At the PET-OMat-S (machine-learned potential) level, K3TaNb2O9 (P4mm) ([110]–[001] shear strain: +4.5%) shows a shear stress of 3.304 GPa.
According to GGA-PBE, CuBi (P63/mmc) (+2.4% [1-100] uniaxial strain) has a density of states within about 0.2 eV of the Fermi level of 0.425 states/eV per atom, a mean Fermi velocity of 8.376 10⁵ m/s, an energy relative to the unstrained cell of 2.194 meV/atom and a uniaxial stress, positive in tension of 1.454 GPa.
According to SevenNet-l3i5 (machine-learned potential), TiTaNbN3 (I4mm) has a lowest optical phonon at the zone centre (negative if imaginary) of 80.97 cm⁻¹.
At the PET-OMat-S (machine-learned potential) level, RbPb2AsBr2 (P-6m2) shows a volume of 35.0 Å³ per atom.
At the GGA-PBEsol level, ordered Sr3Sn0.5Ge0.5O (Imm2) shows a density of 4.809 g/cm³, a mean distance to the nearest neighbour of 2.693 Å, a lattice constant a of 7.147 Å, a lattice constant b of 10.10 Å, a lattice constant c of 7.166 Å and a mean distance from the Sn site to its 12 nearest neighbours of 3.581 Å.
According to PET-OMat-S (machine-learned potential), SnSi3C4 (P3m1) (+3% biaxial strain in the (0001) plane) has a volume of 12.5 Å³ per atom.
At the GGA-PBE level, zinc blende indium antimonide (-2% [001] uniaxial strain) shows a density of 5.477 g/cm³, a mean distance to the nearest neighbour of 2.856 Å, a shortest distance from Sb to its first shell of neighbours of 2.856 Å, a longest distance from Sb to its first shell of neighbours of 2.856 Å and a mean transverse strain of 0.707 %. When unstrained InSb (zincblende, F-43m) is measured, the density is 5.8 g/cm³ (300 K).
According to r²SCAN+D3(BJ), BaPbF4 (P4/nmm) has a calculated smallest direct gap of 4.613 eV.
According to DFT-LDA, ordered Mg0.5Zn0.5Se (P3m1) has a transverse speed of sound in a polycrystal of 2.052 km/s and an elastic Debye temperature of 238.4 K.
At the GGA-PBEsol level, In2GaAs3 (Imm2) (remark: without LO-TO splitting) shows a highest zone-center phonon of 248 cm⁻¹.
According to MACE-MPA-0 (machine-learned potential), Ba2SrZr3O9 (P4/mmm) has an elastic constant C44 of 73.39 GPa, a Poisson's ratio (Hill average) of 0.263, a longitudinal speed of sound in a polycrystal of 6.841 km/s, a transverse speed of sound in a polycrystal of 3.881 km/s and an elastic Debye temperature of 518.5 K.
At the GGA-PBE level, MnTe (Cmcm) (-3% uniaxial strain along [010]) shows a magnetic moment of 0.00 μB per atom.
According to PET-MAD-S 1.6 (machine-learned potential), Li3AuI4 (I4/mmm) (remark: without LO-TO splitting) has a highest zone-center phonon of 203 cm⁻¹.
According to GGA-PBEsol, SnGe2O6 (C222) has a calculated band gap of 2.55 eV.
At the GW (G0W0 from PBE) level, boron nitride (BN) (Fmm2) ((010) in-plane biaxial strain of +1.2%) shows a calculated smallest direct gap of 6.096 eV. Experimentally, BN (hexagonal (layered), P63/mmc) has a smallest direct gap of 6.42 eV (film, 300 K, photocurrent excitation spectroscopy).
According to MACE-MPA-0+D3(BJ) (machine-learned potential), MgHgZnTe3 (Cm) has a formation energy of -0.41 eV per atom.